Formula, Symmetry, Case, experiment, Method, Remark, Result
strontium zirconium rhenium oxide Sr2ZrReO6, Pmc21, -, -, DFT-r2SCAN, -, average volume per atom 13.2 Å3/atom
KInS2, R-3m, -, -, DFT-r2SCAN, -, formation energy from the elements -1.13 eV per atom
GdPt2Ga2 intermetallic, P4/nmm, -, -, DFT-r2SCAN, -, formation energy from the elements -1.03 eV per atom
ScVO(BO3), Pnma, -, -, DFT-r2SCAN, -, average volume per atom 10.4 Å3/atom
chromium gallium nitride Cr3GaN, P-4m2, -, -, DFT-r2SCAN, -, density ρ 6.35 g/cc; ΔE vs. competing phases 41 meV atom⁻¹; cohesive energy 3.97 eV per atom; density of states at the Fermi energy 0.48 per eV per atom
zirconium titanium molybdenum silicide Zr5Ti2Mo9Si2, P3m1, -, -, DFT-PBE, -, calculated electronic band gap 0.00 eV
cubic perovskite RbMnCl3, -, -, "Néel temperature 112.5 K (cubic, high-pressure phase)", "r2SCAN+U+rVV10 fit to orders, Monte Carlo", -, T_N (fit to magnetic configurations) 103 K
Li2CdSiS4, I-4, -, -, DFT-r2SCAN, -, high-frequency dielectric constant ε∞ (r2SCAN) 4.34
NaLi2BeAlS4, C2/m, -, -, r2SCANh, -, calculated electronic band gap 4.30 eV
NaAgIn2Te4, I-42m, -, -, r2SCAN+rVV10, -, density ρ 5.13 g/cc; cohesive energy 2.93 eV per atom
tantalum manganese iron boride Ta4MnFeB4, P4/mnc, -, -, DFT-r2SCAN, -, density ρ 13.03 g/cc; cohesive energy 7.16 eV per atom; density of states at the Fermi energy 0.326 per eV per atom
strontium aluminum oxide Sr2Al2O5, Ima2, -, -, DFT-HSE06, -, calculated Eg (direct) 4.58 eV
TlSbS2, P-1, treated as non-magnetic, -, r2SCAN+rVV10, -, elastic shear modulus 10 GPa; Young's modulus (Y) 27 GPa
sodium thallium bromide Na4TlBr5, I4/m, -, -, r2SCAN+rVV10, -, density ρ 4.10 g/cc; ΔE vs. competing phases 34 meV atom⁻¹; cohesive energy 3.03 eV per atom
sodium cobalt oxide Na2CoO3, Ama2, -, -, DFT-r2SCAN, -, density ρ 2.91 g/cc; ΔE vs. competing phases 79 meV atom⁻¹; cohesive energy 3.96 eV per atom
B19 TiAu, Pmma, -, TiAu (Pm-3m): volume 17.23 Å³/atom (diffraction), DFT-r2SCAN, -, average volume per atom 16.9 Å3/atom
KAu2Zn3 intermetallic, P6/mmm, -, -, DFT-r2SCAN, -, bulk modulus K 61 GPa
Li2MnTeSe, I212121, -, -, a study of an altermagnet's splitting in HSE06 (with r2SCAN's k-mesh correction), from a coarse k-mesh, HSE06-calculated average altermagnetic (AM) splitting of opposite-spin bands 0.080 eV
cubic CsMnCl3, -, -, -, "PBEsol+DMFT at 600 K, paramagnetic", -, maximum instantaneous local moment along a single axis (DMFT) 4.87 Bohr magnetons; largest long-lived local moment of the paramagnet along a single axis from dynamical mean-field theory 4.9 Bohr magnetons; PM-phase electronic gap within DMFT 4.3 eV
Na3Co2O5, C2, -, -, r2SCAN+U, -, formation energy from the elements -1.43 eV per atom
calcium aluminum silicide CaAl2Si2, P-3m1, -, -, DFT-r2SCAN, -, bulk modulus K 67 GPa
rubidium barium gold carbide RbBaAuC4, R3m, -, -, DFT-r2SCAN, -, density ρ 3.65 g/cc; ΔE vs. competing phases 416 meV atom⁻¹; cohesive energy 5.09 eV per atom
brunogeierite (Fe2GeO4), -, -, "ordered moment 4.05 μB (for Fe, the largest amplitude of a modulated moment, at 1.8 K, by neutron diffraction, on a powder)", r2SCAN+U, -, maximum local magnetic moment 3.49 Bohr magnetons; magnetization 0.00 T; energy gain of the FM state over the most stable alternative spin configuration -8 meV per magnetic atom
Cu2GeSe3, Cm, -, "Cu2GeSe3 (Cc): formation enthalpy -173.9 kJ/mol (powder, 298 K, EMF with a solid Cu+ electrolyte)", DFT-r2SCAN, -, formation energy from the elements -0.23 eV per atom
potassium iron palladium oxide K2Fe2PdO5, R32, -, -, DFT-r2SCAN, -, density ρ 4.06 g/cc; ΔE vs. competing phases 63 meV atom⁻¹; cohesive energy 4.43 eV per atom
Y2Bi3O6I3, Fmm2, -, -, r2SCAN+D4, -, magnetization M 0.00 μB per atom
PtCOCl2, P-1, -, -, r2SCAN+D4, -, wavenumber of the strongest IR band 2146 1/cm; integrated intensity of the strongest infrared band 1090 km/mol per formula unit; summed intensity of all IR-active modes per unit volume 11.91 km/mol per Å³; highest zone-centre vibrational wavenumber excluding the longitudinal-optical (LO) shift 2168 1/cm
KNa(NO3)2, Pc, -, -, r2SCANh, -, calculated electronic band gap 4.71 eV
samarium iron thorium oxide Sm3Fe4ThO12, R3, -, -, DFT-HSE06, 4f moments left out, magnetization M 0.05 μB per atom
gadolinium tungsten boride GdWB3, P21/m, -, -, DFT-PBE, -, formation energy from the elements -0.55 eV per atom
ZnMnO3, R-3, "double counting: following, kelvin: 600", -, "PBEsol+DMFT at 600 K, paramagnetic", -, PM-phase electronic gap within DMFT 2.4 eV; largest long-lived local moment of the paramagnet along a single axis from dynamical mean-field theory 3.0 Bohr magnetons; maximum instantaneous local moment along a single axis (DMFT) 3.16 Bohr magnetons
RbMn2Zn2As3, P-4m2, -, -, r2SCAN+rVV10, -, density ρ 5.18 g/cc; ΔE vs. competing phases -6 meV atom⁻¹; cohesive energy 3.01 eV per atom